DFT results

compound  symmetry  system  method  remark  result  expt.
monoclinic Mo2SiSe4S2  P21/c  -  r2SCAN  -  volume 25.1 Å³ per atom  -
LiZnBe2AlS5  Cmc21  -  r²SCAN+rVV10  -  shear modulus 33 GPa; Young's modulus 85 GPa  -
orthorhombic Sc2NiGe6  Cmmm  -  r2SCAN  -  shear modulus 59 GPa; Young's modulus 146 GPa  -
hexagonal MnB2  P6/mmm  -  PBEsol  -  formation energy -0.32 eV per atom  formation enthalpy = -63.4 kJ/mol (at 298 K, by high-temperature solution calorimetry)
monoclinic Pd2GaGe(010) surface  P21/m  -  r2SCAN  -  work function 4.51 eV  -
orthorhombic Ca7Cu8NiO16(010) surface  Amm2  -  r2SCAN  may be polar  surface energy 1.24 J/m²  -
Ca2AlPCl4  P-3m1  -  HSE06  -  calculated least direct gap 3.33 eV  -
NiAlCr4Te8  F-43m  -  r2SCAN  -  largest atomic moment 3.20 μB; magnetisation 0.36 T; size of the spin polarisation at Fermi level 80 %; lead of parallel spins over the best other order 8 meV per magnetic atom  -
Ba2Sr2Ca2H7Cl4F  Pccm  -  r2SCAN  -  density 3.41 g/cm³; energy above competing phases 38 meV/atom; cohesive energy 3.61 eV/atom  -
monoclinic Y2HfTa2Ge4  P21/c  -  r2SCAN  -  formation energy -0.75 eV per atom  -
tetragonal Ca3MgCdO5  I4mm  -  r2SCAN  -  density 4.36 g/cm³; energy above competing phases 73 meV/atom; cohesive energy 5.04 eV/atom  -
Mo2AlB2  P4/mbm  (110) surface  r2SCAN  -  surface energy 2.86 J/m²  -
MgTi3CN3  Pm-3m  -  r2SCAN  -  shear modulus 210 GPa; Young's modulus 498 GPa  -
orthorhombic Ba2YInO5  Ima2  -  r2SCAN  -  density 5.74 g/cm³; energy above competing phases 9 meV/atom; cohesive energy 5.62 eV/atom  -
monoclinic Co2SnAs  P21/c  -  r²SCAN+rVV10  -  shear modulus 83 GPa; Young's modulus 209 GPa  -
tetragonal In2AlAs3  I-4m2  -  r²SCAN+rVV10  -  density 5.09 g/cm³; energy above competing phases 13 meV/atom; cohesive energy 3.47 eV/atom  -